Task: estimate the DFT-PBEsol result for Fe₂CoPd (No. 123) (remark: doubtful).
Answer: DOS within ~0.2 eV of EF 0.971 states/eV per atom and near-EF spin polarization -64.59 %

Task: estimate the PET-OMAD-S (machine-learned potential) result for B2 ScPt (No. 221).
Answer: longitudinal acoustic velocity (polycrystalline average) 4.078 km s⁻¹, transverse wave speed cT in a polycrystalline solid 1.882 km s⁻¹ and θD from elastic constants 244.0 K
Measurements on ScPt (Pm-3m) find a Debye temperature of 227 K (CsCl type, calorimetric, extrapolated to 0 K).

Q: What does DFT-PBEsol give for FeCoPtNi (Pmmm) (+1.5% uniaxial strain along [010])?
A: The maximum first-shell Ni–neighbour separation r_max is 2.599 Å and the average lateral strain is -0.544 %.

Q: What does DFT-PBEsol give for LiSbTa₂N₄ (No. 119)?
A: The calculated density is 10.43 g/cc, the mean nearest-neighbor separation is 2.204 Å, the cell parameter a is 4.412 Å, the lattice parameter c is 8.937 Å and the average of the 6 shortest interatomic distances from the Sb site is 2.227 Å.

Q: What does PET-OMat-S (machine-learned potential) give for ZnSiO3 (Ibam) (+2.4% uniaxial strain along [001])?
A: The E(ε) − E(0) is 4.317 meV/atom and the σ_uniaxial (tensile > 0) is 4.098 GPa.

Task: estimate the PET-MAD-S 1.6+D3(BJ) (machine-learned potential) result for CuPt-ordered InP₀.₅As₀.₅ (-1% [0001] uniaxial strain).
Answer: frequency of the lowest Γ-point optical mode (negative values denote imaginary frequencies) 44.78 cm⁻¹

Task: estimate the DFT-r2SCAN result for BC8 tin.
Answer: V/N 32.2 A^3/atom
In the lab, Sn (I41/amd) shows a volume of 27.05 Å³/atom (diffraction).

Task: estimate the DFT-PBEsol result for HfTi₂Nb₂N₅ (No. 166).
Answer: DOS within ~0.2 eV of EF 0.351 states/eV per atom

Q: What does DFT-PBE give for CoFeNi2 (P4mm) (-1% uniaxial strain along [001])?
A: The magnetic moment per atom is 1.37 μB/atom.

Q: What does rev-vdW-DF2 give for α-AuO₂F₆ (+1.5% equibiaxial strain in (001)) (remark: doubtful: the average over energy may be far from the value at the Fermi level itself, and can even change the other way)?
A: The DOS within ~0.2 eV of EF is 1.012 states/eV per atom.

Task: estimate the DFT-HSE06 result for zinc-blende InP (F-43m) (-1.2% biaxial strain in the (110) plane).
Answer: computed direct band gap 1.132 eV
Experimentally, unstrained InP (F-43m) has a band gap of 1.34 eV (298 K).

Task: estimate the DFT (LDA) result for CoPd₂Ni (No. 156).
Answer: DOS within ~0.2 eV of EF 1.250 states/eV per atom, average vF 2.787 10⁵ m/s, near-EF spin polarization -67.51 % and highest spin moment of any atom 1.862 Bohr magnetons

Task: estimate the DFT-PBEsol result for RbPb₂I₅ (No. 140) (+0.75% equibiaxial strain in (110)).
Answer: E(ε) − E(0) 0.430 meV/atom and avg. in-plane stress (+ = tension) 0.249 GPa

Task: estimate the DFT-r2SCAN result for WMoSe4 (P-6m2) (-2% biaxial strain in the (0001) plane).
Answer: computed bandgap energy 1.08 eV
In the lab, Mo0.5W0.5Se2 (monolayer, P63/mmc) shows an optical gap of 1.65 eV (monolayer, 12 K, photoluminescence).

Task: estimate the HSE06@PBE result for ordered MgSe₀.₂₅Te₀.₇₅ (No. 115) (-0.75% equibiaxial strain in (100)).
Answer: computed direct band gap 2.974 eV

Q: What does MS2 give for CO2 (P42/mnm) (at 4 GPa) (remark: doubtful: it includes the strain energy of another functional's geometry)?
A: The relative enthalpy ΔH vs. the P41212 polymorph is 1099 meV/atom.

Task: estimate the DFT-PBEsol result for hexagonal Mg₂Ni (-0.75% equibiaxial strain in (101̄0)).
Answer: DOS within ~0.4 eV of EF 0.484 states/eV per atom, E(ε) − E(0) 0.868 meV/atom and avg. in-plane stress (+ = tension) -1.107 GPa

Task: estimate the rSCAN result for TiSSe (No. 156).
Answer: computed bandgap energy 0.00 eV

Q: What does DFT-PBEsol give for InScMn2O6 (P-3m1) (no spin)?
A: The DOS within ~0.2 eV of EF is 0.653 states/eV per atom and the energy difference ΔE with respect to the ferromagnetically initialised state is 1001 meV per Mn atom.

Task: estimate the DFT-PBE result for Ce₂ZrO₆ (No. 71) (+1% equibiaxial strain in (100)).
Answer: V/N 12.9 A^3/atom

Task: estimate the DFT-PBE result for RhCo₂ (No. 187) (+1% [0001] uniaxial strain).
Answer: V/N 12.3 A^3/atom

Task: estimate the MS2 result for Zr₃WRu₂Si₃ (No. 38) (+1.5% equibiaxial strain in (100)).
Answer: DOS within ~0.2 eV of EF 0.326 states/eV per atom, E(ε) − E(0) 6.577 meV/atom and avg. in-plane stress (+ = tension) 4.332 GPa

Task: estimate the DFT-PBEsol result for Au4PbSiP2Bi2 (Amm2).
Answer: DOS within ~0.2 eV of EF 0.357 states/eV per atom

Q: What does DFT (LDA) give for InScAl2O6 (P21/c)?
A: The computed direct band gap is 1.851 eV.